Computed values

With r2SCAN meta-GGA, we obtain for InBa2NbO6 (indium barium niobium oxide) (space group P4/mmm, tetragonal) (P = 4.5 GPa) a volume of 14.1 Å³/atom.
With GGA-PBEsol, we obtain for the Hf-Rh compound Hf2Rh (space group I4/mcm, tetragonal) a volume of 18.8 Å³/atom.
Calculations on KCu4Se3 (potassium copper selenide) (space group P4/mmm, tetragonal) (uniaxial strain ε = +1.2% along [100]) with r2SCAN meta-GGA yield a volume of 19.5 Å³/atom.
With PET-OMat-S+D3(BJ) (machine-learned potential), we obtain for HfSnSe4 (hafnium tin selenide) (space group C2/m, monoclinic) ((100)-plane biaxial strain: +1.2%) a volume of 25.5 Å³/atom.
Calculations on ZrV5CN5 (space group P3m1, trigonal) ((0001)-plane biaxial strain: +2%) with GFN1-xTB (tight binding) (remark: doubtful: it relaxed to a cell whose proportions differ from the given one's by over 8%) yield a volume of 8.9 Å³/atom.
Calculations on AgCuS (space group P4/nmm) (+3.6% biaxial strain in the (100) plane) with GGA-PBEsol yield a volume of 15.6 Å³/atom. In the lab, unstrained AgCuS (Pmc21) shows a volume of 17.58 Å³/atom (13 K, diffraction).
Calculations on titanium trialuminide (space group P4/mmm, tetragonal) with PET-OMat-S (machine-learned potential) yield a volume of 16.5 Å³/atom.
Calculations on SnSi5Ge6 (space group C2, monoclinic) ((010)-plane biaxial strain: +1%) with GGA-PBEsol yield a volume of 22.6 Å³/atom.
Calculations on TmMnCu5 (space group Pnma) with GGA-PBE yield a volume of 14.7 Å³/atom.
With SevenNet-l3i5 (machine-learned potential), we obtain for tetragonal silicon disulfide (space group I-42d, tetragonal) (uniaxial strain ε = -3% along [100]) a volume of 22.9 Å³/atom. In experiments on unstrained SiS2 (I-42d), the volume is 21.34 Å³/atom (diffraction).
Calculations on Mg4SnSiO8 (space group F-43m, cubic) with GGA-PBE yield a volume of 10.7 Å³/atom.
With PET-MAD-S 1.6+D3(BJ) (machine-learned potential), we obtain for Sc3AlN4 (scandium aluminum nitride) (space group R-3m, rhombohedral) (uniaxial strain ε = -2.4% along [0001]) a volume of 10.2 Å³/atom.
With optB88-vdW, we obtain for WC-type niobium nitride (space group P-6m2, hexagonal) a volume of 11.0 Å³/atom. In experiments on it, the volume is 10.44 Å³/atom (diffraction).
With MACE-MPA-0 (machine-learned potential), we obtain for Sr2HfTiO6 (strontium hafnium titanium oxide) (space group Amm2, orthorhombic) ((100)-plane biaxial strain: -3%) a volume of 12.9 Å³/atom.
Calculations on Hf2SnSe4Te2 (space group P3m1, trigonal) with rev-vdW-DF2 yield a volume of 26.9 Å³/atom.
Calculations on SiGe3N4O2 (space group P1, triclinic) (uniaxial strain ε = -1.6% along [010]) with MACE-MPA-0+D3(BJ) (machine-learned potential) yield a volume of 13.3 Å³/atom.
With PET-OMat-S+D3(BJ) (machine-learned potential), we obtain for Bi4Sb2Te9 (space group C2/m, monoclinic) ((001)-plane biaxial strain: +4.5%) a volume of 34.1 Å³/atom.
Calculations on alpha-cristobalite germania with PBE+D3(BJ) yield a volume of 14.6 Å³/atom. Experimentally, GeO2 (P42/mnm) has a volume of 9.26 Å³/atom (diffraction).
With GGA-PBE, we obtain for InGa3AlSb5 (indium gallium aluminum antimonide) (space group R3m, rhombohedral) ((0001)-plane biaxial strain: +2%) a volume of 32.3 Å³/atom.
Calculations on Hf2CSi (space group Pmmn) (at 12 GPa) with r2SCAN meta-GGA yield a volume of 14.6 Å³/atom.
With PET-OMat-S+D3(BJ) (machine-learned potential), we obtain for AsPN2Cl4 (space group Cm, monoclinic) a volume of 23.6 Å³/atom.
With DFT-LDA, we obtain for Ga3Al2N5 (space group R3m) a volume of 10.8 Å³/atom.
Calculations on the Co-Fe-Ni compound Co2Fe2Ni (space group I4mm, tetragonal) with GGA-PBE yield a volume of 11.3 Å³/atom.
With PET-OMAD-S (machine-learned potential), we obtain for Ag2Nb3S6Te (space group Amm2, orthorhombic) a volume of 19.0 Å³/atom.
With non-SCC DFTB (tight binding), we obtain for beta-quartz silica (uniaxial strain ε = -1% along [11-20]) a volume of 13.0 Å³/atom. As measured, unstrained SiO2 (P6222) has a volume of 13.23 Å³/atom (diffraction).
Calculations on CdZnSe2 (cadmium zinc selenide) (space group P3m1, trigonal) with SevenNet-0 (machine-learned potential) yield a volume of 26.7 Å³/atom.
With revPBE, we obtain for TlVC2 (space group R3m) a volume of 15.1 Å³/atom.
Calculations on Au2ZnSiSe4 (space group I-4, tetragonal) with r2SCAN meta-GGA yield a volume of 23.7 Å³/atom.
With GGA-PBE, we obtain for the Hg-Sn-Bi compound HgSnBi2 (space group R3m, rhombohedral) a volume of 40.1 Å³/atom.
Calculations on rutile tin dioxide (space group P42/mnm, tetragonal) with GGA-PBEsol yield a volume of 12.2 Å³/atom. Experimentally, SnO2 (P42/mnm) has a volume of 11.91 Å³/atom (diffraction).
Calculations on WNbSi4 (tungsten niobium silicide) (space group Cmmm, orthorhombic) with GGA-PBE yield a volume of 14.2 Å³/atom.
With PET-OMat-S (machine-learned potential), we obtain for InGa2Al2N5 (indium gallium aluminum nitride) (space group R3m, rhombohedral) ((11-20)-plane biaxial strain: -2.4%) a volume of 11.7 Å³/atom.